## trigonal lanthanum lutetium oxide (LaLuO3) (P3m1)
PBE results
remark: without LO-TO splitting
ω_max(Γ): 511 1/cm

## cubic BeLa (Pm-3m)
PBEsol results
remark: without LO-TO splitting
ω_max(Γ): 307 1/cm

## PbSiO3 (Pm-3m), on the lattice of PbGeO3
PBE results
remark: without LO-TO splitting
ω_max(Γ): 416 1/cm

## orthorhombic barium indium niobate (Ba2InNbO6) (Amm2)
SevenNet-0 (machine-learned potential) results
remark: without LO-TO splitting
ω_max(Γ): 709 1/cm

## trigonal IMn2P (P3m1)
PET-OMat-S (machine-learned potential) results
remark: not the ground state; doubtful: it relaxed to a cell whose proportions differ from the given one's by over 8%; without LO-TO splitting
ω_max(Γ): 319 1/cm

## trigonal C2Ge2Si3Ta (P3m1)
PET-MAD-S 1.6 (machine-learned potential) results
remark: without LO-TO splitting
ω_max(Γ): 834 1/cm

## germanium(II) selenide (GeSe), freestanding sheet, ε_biax = +1% in plane
LDA results
remark: without LO-TO splitting
ω_max(Γ): 240 1/cm

## orthorhombic AlCuLi2N2 (Pmn21)
PET-MAD-S 1.6 (machine-learned potential) results
remark: without LO-TO splitting
ω_max(Γ): 778 1/cm

## ordered SnS0.5Se0.5, freestanding sheet
PBE results
remark: without LO-TO splitting
ω_max(Γ): 265 1/cm

## NaHgAs3O6 (R3)
PBEsol results
remark: without LO-TO splitting
ω_max(Γ): 821 1/cm

## SnGeSi2O8 (P2/m)
rigid-ion Morse (force field) results
remark: without LO-TO splitting
ω_max(Γ): 969 1/cm

## TaSbO5 (P2/m)
MACE-MPA-0 (machine-learned potential) results
remark: without LO-TO splitting
ω_max(Γ): 841 1/cm

## beta-trisilicon tetranitride, -1% axial strain in the [1-100] direction
r²SCAN results
remark: without LO-TO splitting
ω_max(Γ): 1074 1/cm
expt.: unstrained Si3N4 (P63/m): highest zone-centre phonon 1047 cm⁻¹ (Raman)

## ZrVCSi (R3m)
PET-OMat-S (machine-learned potential) results
remark: without LO-TO splitting
ω_max(Γ): 604 1/cm

## tetragonal CdCu2Se4Si (I-4)
PET-MAD-S 1.6 (machine-learned potential) results
remark: without LO-TO splitting
ω_max(Γ): 371 1/cm

## Co4PtGe (P-6m2)
MACE-MPA-0 (machine-learned potential) results
remark: without LO-TO splitting
ω_max(Γ): 259 1/cm